First-principles data

With PET-MAD-S 1.6 (machine-learned potential), we obtain for La2Pd4Al3Si (P-4m2) (+2.4% biaxial strain in the (100) plane, other dimensions held) an E_strain of 14.73 meV/atom and a mean in-plane normal stress in the tension-positive convention of 4.837 GPa.
Calculations on rhombohedral RbIrF6 (rubidium hexafluoroiridate(V)) (#166) (cell parameters taken from KIrF6) with r2SCAN yield an average nearest-neighbor distance ⟨dNN⟩ of 2.011 Å and an average Rb-site bond length (12 nearest neighbors) of 2.886 Å.
Calculations on tetragonal GeLi2RaSe4 (#121) (ε_[100] = -2.4%, uniaxial) with HSE06 yield an electron effective mass of 0.40 m_e.
Calculations on monoclinic SnC (tin monocarbide) (#11) (at a pressure of 2.5 GPa) with HSE06 yield a DOS within ~0.2 eV of EF of 0.272 states/eV per atom.
With PBEsol, we obtain for cubic AlCl6Fr2K (#225) an electron effective mass of 0.38 m_e.
With HSE06, we obtain for monoclinic Ca4SeSr2Te5 (#12) (ε_[010] = +2%, uniaxial) a unit-cell parameter a of 7.828 Å, a lattice parameter b of 13.89 Å, a c of 7.823 Å, a ρ_calc of 4.367 g cm⁻³, an average nearest-neighbor distance ⟨dNN⟩ of 3.150 Å and a minimum first-shell distance around Te of 3.183 Å.
Calculations on trigonal Ga3InP4 (#156) with r2SCAN yield a unit-cell parameter a of 3.914 Å, a c of 12.96 Å, a ρ_calc of 4.324 g cm⁻³ and an average nearest-neighbor distance ⟨dNN⟩ of 2.381 Å.
Calculations on cubic KNbO3 (potassium niobium oxide) (#221) with PBEsol yield a mean atomic volume of 12.7 Å^3/atom. In the lab, KNbO3 (P4mm) shows a volume of 12.98 Å³/atom (diffraction).
Calculations on Ag4Sn3Se8 (R-3m) (-0.8% biaxial strain in the (11-20) plane) with r2SCAN yield a strain perpendicular to the (11-20) plane of 0.841 %.
Calculations on rhombohedral C4Nb2TaW (#166) (R-3m ordering, 20% unlike pairs) with r2SCAN+D3(BJ) yield a DOS within ~0.4 eV of EF of 0.359 states/eV per atom and a ΔE relative to the R3m ordered structure (20% unlike pairs) of 2.470 meV/atom.
Calculations on tetragonal NNbRu (#129) with PBEsol yield a DOS within ~0.2 eV of EF of 0.709 states/eV per atom, a Hill-averaged shear modulus GH of 154.7 GPa, a Young's modulus (Voigt–Reuss–Hill average) of 397.6 GPa, a C11 of 508.0 GPa, a C12 of 281.8 GPa and a C13 of 191.3 GPa.
Calculations on monoclinic C10H9NO2 (#4) with r2SCAN+D3(BJ) yield a calculated minimum direct band gap of 3.313 eV.